Calculated properties

[MACE-MPA-0 (machine-learned potential)] Mg3CrN4 in C2/m: volume = 11.9 A^3/atom
[EAM (force field)] PdNi4Ag in F-43m: longitudinal wave speed c_L in a polycrystal = 4.819 km/s, shear sound speed (polycrystalline) = 2.470 km/s, Debye temperature derived from elastic moduli = 350.7 K
[DFT-PBEsol] rocksalt TiN (remark: without LO-TO splitting): top zone-centre optical mode = 535 1/cm
[DFT-PBEsol] Pb2CdSnS4 in P4mm, no. 99, +1.5% (001) biaxial strain, out-of-plane dimension fixed: strain energy per atom = 4.530 meV per atom, mean in-plane stress σ_∥ (positive = tensile) = 2.114 GPa
[DFT-r2SCAN] Ba6Ni5O15 in R32, at 3 GPa: unit cell dimension a = 9.832 Å, c lattice constant = 12.65 Å, theoretical density = 6.383 g cm⁻³, mean nearest-neighbour distance = 2.024 Å, minimum distance from Ba to its nearest neighbors = 2.538 Å, maximum first-shell Ba–neighbour separation r_max = 2.996 Å; vs expt.: Ba6Ni5O15 (R32) at ambient pressure: a = 9.889, c = 12.867 Å (single crystal, single-crystal X-ray diffraction)
[DFT-HSE06] Cd3HgSe4 in R3m, no. 160: c13 = 34.35 GPa, c33 = 81.91 GPa, c44 = 14.33 GPa, Hill-averaged Poisson ratio = 0.352, longitudinal wave speed c_L in a polycrystal = 3.452 km/s, shear sound speed (polycrystalline) = 1.649 km/s
[r2SCAN+rVV10] CsAs4N3O6 in P6/mmm, no. 191: strong-absorption edge at α = 10 × 10⁴ cm⁻¹ = 4.176 eV, R at 589 nm = 11.28 %, refractive index n (λ = 589 nm) = 2.011, extinction coefficient k at 589 nm = 0.000, refractive index n (λ = 193 nm) = 2.184, extinction coefficient k at 193 nm = 0.796
[DFT-r2SCAN] LaCuAuGa2 in I-4m2, no. 119: average DOS within approximately ±0.2 eV of the Fermi level = 0.540 states/eV per atom
[DFT (LDA)] PtSn3S6Se2 in C2, no. 5 (remark: doubtful: it includes the strain energy of another functional's geometry): ΔH_f = -0.48 eV atom⁻¹
[r2SCAN+D3(BJ)] Ti2S3Se in Pm, no. 6: mean distance between the titanium site and the 6 closest atoms = 2.449 Å
[PBEsol+DMFT] HfFe2In in P4/mmm, no. 123, lattice fixed to that of TiFe2In: calculated band-gap energy = 0.00 eV
[DFT-PBEsol] CdO in Fm-3m, -4.5% uniaxial strain along [001], other dimensions held: average DOS within approximately ±0.2 eV of the Fermi level = 0.131 states/eV per atom, strain energy per atom = 20.86 meV per atom, uniaxial stress σ (positive in tension) = -12.63 GPa
[mBEEF] AgHg2GaTe4 in I-42m: volume = 32.6 A^3/atom
[MS1] Hf5SnSi2 in I4/mcm, no. 140: average DOS within approximately ±0.4 eV of the Fermi level = 0.864 states/eV per atom
[PBEsol+SOC] CoCu in P-3m1, at 10 GPa: net magnetic moment μ = 0.77 μB/atom
[PET-OMAD-S (machine-learned potential)] Pb5Sn2Se7 in Immm, no. 71, 48% unlike-species pairs, Immm ordering: ΔH_f = -0.50 eV atom⁻¹